Formula  Space group  Case  Functional  Remark  Result  experiment
tetragonal Co₃Cu₂Pd₂Ni  P-4m2  -  r²SCAN  -  mean atomic volume 12.2 A^3/atom  -
tetragonal Mg₅Y₃  I4/mmm  keeping the Mg₅Sc₃ lattice  GGA-PBEsol  -  near-Fermi-level density of states (DOS, window half-width ≈ 0.2 eV) 0.770 states/eV per atom  -
orthorhombic YLuNi₂In₄  Amm2  -  HSE  -  mean atomic volume 20.3 A^3/atom  -
UPd2Si2  I4/mmm  -  GGA-PBEsol  -  bulk modulus B 164 GPa  -
monoclinic Ni₄In₂SnSb  Pm  -  r²SCAN  -  ΔEf -0.12 eV per atom  -
hcp Sn  -  -  r²SCAN  -  near-Fermi-level density of states (DOS, window half-width ≈ 0.2 eV) 0.491 states/eV per atom; energy relative to the I4/mmm phase 15.91 meV atom⁻¹  -
trigonal Ti₃MoRh₂  P-3m1  -  MACE-MPA-0 (machine-learned potential)  -  Hill shear modulus 70.81 GPa; isotropic Young's modulus in the Voigt–Reuss–Hill (VRH) scheme 191.1 GPa; C11 297.5 GPa; C12 166.4 GPa; C13 167.7 GPa; C33 301.7 GPa  -
Ba4BiO6  R-3c  -  MACE-MPA-0 (machine-learned potential)  -  mean atomic volume 19.8 A^3/atom  -
triclinic Ca₄TiN₄  P-1  -2% uniaxial deformation along [001]  r²SCAN  -  mean atomic volume 15.7 A^3/atom  unstrained Ca4TiN4 (P-1): volume = 15.77 Å³/atom (diffraction)
monoclinic NaKIn₂O₂  Cm  -  MS-PBEl  doubtful: the gap is so narrow that the bands may be inverted  conduction-band effective mass 0.42 m0  -
Ta3Al  P4/mmm  on the lattice of V3Al  r²SCAN  -  mean nearest-neighbour distance 2.604 Å; d_avg (Ta site to first-shell neighbours) 2.641 Å  -
cubic V₇Rh  Im-3m  -  GGA-PBEsol  -  bulk modulus B 218 GPa  -
V2MoGe2Si4  C2  at 6 GPa  GGA-PBEsol  doubtful: two programs disagree under PBEsol  extinction coefficient k at 589 nm 2.425  -
tetragonal CeCu₂Sn₂  I4/mmm  -  DFT-LDA  -  mean atomic volume 19.9 A^3/atom  -
Y4P3Bi  Pm-3m  -  vdW-DF2  -  mean atomic volume 26.7 A^3/atom  -
monoclinic Ni₄AuIn  C2/m  -  SCAN  -  near-Fermi-level density of states (DOS, window half-width ≈ 0.2 eV) 1.229 states/eV per atom  -
rhombohedral MnFe₃Si₄  R3  -  TM  -  net spin moment 0.12 μB/atom  -
orthorhombic TiNi₃Au₂  Cmmm  -  GGA-PBEsol  -  near-Fermi-level density of states (DOS, window half-width ≈ 0.2 eV) 0.560 states/eV per atom; Hill shear modulus 79.78 GPa; isotropic Young's modulus in the Voigt–Reuss–Hill (VRH) scheme 211.1 GPa; Poisson's ratio (Hill) 0.323; longitudinal wave velocity of the polycrystalline aggregate 4.859 km/s; transverse sound velocity vt of the polycrystalline aggregate 2.485 km/s  -
alpha-Na₂CO₃  -  biaxially strained by -1.5% in the (0001) plane, cell otherwise fixed  r²SCAN  -  elastic strain energy 3.003 meV atom⁻¹; average in-plane stress (tensile positive) -2.779 GPa  -
orthorhombic EuNi  Cmcm  -  optPBE-vdW  -  average Fermi velocity 0.450 10⁵ m/s; spin polarization around the Fermi energy 93.21 %; largest atomic spin magnetic moment 6.554 Bohr magnetons  -
Mn3Pb  Pm-3m  -  PET-OMat-S (machine-learned potential)  not the ground state  longitudinal wave velocity of the polycrystalline aggregate 3.043 km/s; transverse sound velocity vt of the polycrystalline aggregate 1.991 km/s; θD from elastic constants 254.0 K  -
monoclinic RuAsS  P2₁  -  r²SCAN  -  mh* (harmonic average over directions) 1.039 m0  -
cubic PuGe₃  Pm-3m  -  GGA-PBEsol  not the ground state  near-Fermi-level density of states (DOS, window half-width ≈ 0.4 eV) 1.273 states/eV per atom; largest atomic spin magnetic moment 4.633 Bohr magnetons  -
tetragonal Ga₂AsBi  I-42d  4.5 GPa  optPBE-vdW  -  mean atomic volume 26.3 A^3/atom  -
Ca2ZnSeO6  R-3  -  HSE  -  calculated lowest direct band-gap energy E_dir 3.460 eV  -
monoclinic TiRh₂Al₅  Cm  +1.6% uniaxial deformation along [001]  GGA-PBEsol  -  mean atomic volume 14.8 A^3/atom  -
monoclinic C₂H₃N  P2₁/c  1.5 GPa  DFT-LDA  -  mean atomic volume 8.0 A^3/atom  C2H3N (P21/c) at ambient pressure: volume = 9.72 Å³/atom (293 K, diffraction)
monoclinic HAlSeO₅  C2/c  -  mBJ  doubtful  mh* (harmonic average over directions) 3.711 m0  -
monoclinic Cd₃SbBr₃  Pm  -  BLYP  -  ΔEf -0.72 eV per atom  -
tetragonal VMnNi₂  I4/mmm  -  OFR2  doubtful  net spin moment 0.57 μB/atom  -
Cu6GaSb  Pmm2  -  r²SCAN  -  mean atomic volume 13.3 A^3/atom  -
Fe3Sn  P63/mmc  -  HISS  -  near-Fermi-level density of states (DOS, window half-width ≈ 0.2 eV) 0.266 states/eV per atom; spin polarization around the Fermi energy -17.23 %; largest atomic spin magnetic moment 3.005 Bohr magnetons  ordered moment = 2.27 μB (single crystal, for Fe, 2 K, SQUID saturation magnetisation per Fe)